Calculated properties

Within DFT-PBEsol, CaPdSi (#14) is found to have a bulk modulus B0 of 74 GPa.
Within MACE-MPA-0 (machine-learned potential), TlGaO2 (#46) is found to have an E_f of -1.54 eV/atom.
Within DFT (LDA), ZrICl (#1) (ordered P1 structure) (remark: doubtful: it includes the strain energy of another functional's geometry) is found to have an E_f of -1.66 eV/atom.
Sc3AuO6 (#2) was studied in DFT (r2SCAN) (remark: doubtful: it includes the strain energy of another functional's geometry), where its E_f equals -2.95 eV/atom.
Within hybrid DFT (HSE06), TiHf2VO8 (#21) (biaxial ε∥ = +1%, (100) plane) is found to have a net spin moment of 0.08 μB per atom.
Within DFT (r2SCAN), UAuSb2 (P4/nmm) (remark: not the ground state) is found to have a net spin moment of 0.64 μB per atom. As measured, UAuSb2 (P4/nmm) has a saturation moment per atom of 0.2 μB (1.9 K, spontaneous magnetization).
Within PET-MAD-S 1.6 (machine-learned potential), HfTi3Si4 (#47) (-1% [100] uniaxial strain) is found to have a volume per atom of 15.2 Å3/atom.
Within DFT (r2SCAN), VMnFeSn (#216) (remark: doubtful: a missing or small moment may come from starting with too little spin, or none) is found to have an E_f of 0.15 eV/atom.
Within DFT (LDA), LiGe2 (#166) (+1% [0001] uniaxial strain) is found to have a mean density of states in a window of roughly ±0.2 eV centred on EF of 0.332 states/eV per atom, an average Fermi velocity of 7.687 10⁵ m/s, a strain energy Es of 0.269 meV per atom and a uniaxial stress (tension positive) of 0.495 GPa.
IrMn7 (#225) was studied in MVS (remark: doubtful: the cells may be in different spin or electronic states, so their differences needn't come from the stated change), where its net spin moment equals 1.53 μB per atom.
Within DFT (r2SCAN), Ti3Ni4Ge4 (#71) is found to have a volume per atom of 13.7 Å3/atom.
Na2PdI6 (#148) was studied in rev-vdW-DF2, where its E_f equals -0.90 eV/atom.